Computed values

We ran PBE on CdBe3Te4 (I-42m) and found that its calculated band-gap energy is 2.06 eV.

In the lab, KSnAs (P63mc) shows an optical gap of 0.65 eV (from a Tauc plot for an indirect gap, at an unstated temperature, by diffuse reflectance). When KSnAs (P6_3mc) is calculated with HSE06, the calculated band-gap energy is 0.92 eV.

We ran HSE06 on NaCuO (I4/mmm) and found that its calculated band-gap energy is 2.67 eV.

Measurements on GaTaO4 (P2/c) find a band gap of 4.61 eV (powder, diffuse reflectance). When GaTaO4 (C2/m) is calculated with r2SCANh, the calculated band-gap energy is 5.62 eV.

In experiments on AlPO4 (phase not stated), the optical gap is 8.1 eV. We ran HSE06 on AlPO4 (Cmcm) and found that its calculated band-gap energy is 7.30 eV.

We ran r2SCAN on LiGdS2 (R-3m) and found that its calculated band-gap energy is 2.34 eV.

When LaNiAs (P63/mmc) is calculated with HSE06, the calculated band-gap energy is 0.00 eV.

When Eu(PF6)Cl (P4/nmm) is calculated with r2SCAN+rVV10, the calculated band-gap energy is 2.03 eV.

When Cs2PdI4 (I4/mmm) is calculated with HSE06, the calculated band-gap energy is 1.91 eV.

We ran HSE06 on SrCa(O2)2 (I-42d) and found that its calculated band-gap energy is 5.21 eV.

When Pd3BrCl5 (Cm) is calculated with HSE06, the calculated band-gap energy is 2.16 eV.

We ran HSE06 on CsRbAu2 (C2/c) and found that its calculated band-gap energy is 1.67 eV.

When ThSbN (P4/nmm) (spin polarization neglected) is calculated with r2SCAN, the calculated band-gap energy is 0.00 eV.

We ran r2SCAN on Ca4MnO5 (R-3m) and found that its calculated band-gap energy is 2.66 eV.

When Fe5Ru4Ge3 (I4/mmm) is calculated with r2SCAN, the calculated band-gap energy is 0.00 eV.

We ran DD-r2SCANH with spin-orbit coupling on InAlO3 (P6_3/mmc) and found that its calculated band-gap energy is 5.44 eV.

When LaAcMo2N6 (Pmc2_1) is calculated with r2SCAN+D4, the calculated band-gap energy is 0.67 eV.

We ran HSE06 on Nb2Co2GeSi (R3m) and found that its calculated band-gap energy is 1.66 eV.

We ran HSE06 on AgAuI2 (C2/m) and found that its calculated band-gap energy is 2.46 eV.

Experiment gives Cd(OH)2 (P-3m1) a band gap of 4.45 eV (nanostructure, 40 nm, optical absorption). When Cd(OH)2 (P31m) is calculated with HSE06, the calculated band-gap energy is 3.27 eV.

We ran HSE06 on shandite-type Pd3Pb2S2 and found that its calculated band-gap energy is 0.00 eV.

We ran r2SCAN on K2HgF6 (Fm-3m) and found that its calculated band-gap energy is 0.97 eV.

We ran optB86b-vdW on ErAgTe2 (P3m1) (remark: 4f levels left out) and found that its calculated band-gap energy is 1.02 eV.

When SrCu2ZnO4 (P4/mmm) is calculated with HSE06, the calculated band-gap energy is 2.11 eV.